PET-MAD-S 1.6 (machine-learned potential) run on TaNbVN3 in P-6, no. 174 finished: bulk modulus K = 263 GPa
rigid-ion Morse (force field) run on ordered Zr0.5Ti0.5O2 in P-4m2, no. 115 finished: lowest zone-centre optic mode frequency (negative when imaginary) = -142.2 1/cm
PBEsol run on La2ScTiO6 in Fm-3m, on the lattice of La2ScAlO6 finished: calculated band gap E_g = 0.00 eV
LDA run on wurtzite cadmium monoxide finished: bulk modulus K = 110 GPa [expt.: CdO (Fm-3m): bulk modulus = 140 GPa]
PBEsol run on CuPt-ordered InGaSb2 in R3m, at 1 GPa finished: unit-cell edge length a = 4.436 Å, c-axis lattice parameter = 21.81 Å, density ρ = 5.738 g/cm3, average nearest-neighbor distance = 2.677 Å, average distance from the Sb site to its 4 nearest neighbors = 2.721 Å
WC run on double perovskite Ca2TiSiO6 finished: calculated lowest direct bandgap = 2.457 eV
HSE03 run on NiClI, two-dimensional structure, biaxial in-plane strain ε = -0.5% finished: magnetization M = 0.67 μB/atom
r2SCAN run on MgSiO3 in C2/m, -3% biaxial strain in the (100) plane finished: calculated lowest direct bandgap = 6.152 eV [expt.: unstrained MgSiO3 (enstatite, Pbca): band gap = 8.8 eV (300 K, normal-incidence specular reflectance)]
rev-vdW-DF2 run on Sn3Pb3SeS2Te3 in Cm, no. 8 (remark: doubtful: it includes the strain energy of another functional's geometry) finished: formation energy per atom = -0.47 eV atom⁻¹
SevenNet-l3i5 (machine-learned potential) run on Sr3TiRuO7 in I4mm, no. 107 finished: average volume per atom = 13.4 Å³ per atom
PET-OMAD-S (machine-learned potential) run on Pt3Zn3Ga2 in Pmm2, no. 25 finished: lowest zone-centre optic mode frequency (negative when imaginary) = 45.58 1/cm
PBEsol run on Lu2YSc3O9 in P3m1, no. 156, (0001) plane strained biaxially by -3% finished: calculated band gap E_g = 3.51 eV
revPBE+D3(BJ) run on matlockite-type bismuth(III) oxychloride finished: average volume per atom = 18.6 Å³ per atom [expt.: volume = 18.49 Å³/atom (293 K, diffraction)]
MACE-MPA-0 (machine-learned potential) run on IrRuNiAl3 in P3m1, no. 156 finished: bulk modulus K = 208 GPa
PBE run on Pd3PtNiSi5 in P4mm, on the lattice of Co3PtNiSi5 finished: average nearest-neighbor distance = 2.455 Å, average distance from the Pd site to its first coordination shell = 2.565 Å
PW91 run on alpha-cristobalite silicon(IV) oxide, (100) plane strained biaxially by +1% finished: average volume per atom = 13.8 Å³ per atom [expt.: unstrained SiO2 (P41212): volume = 14.11 Å³/atom (10 K, diffraction)]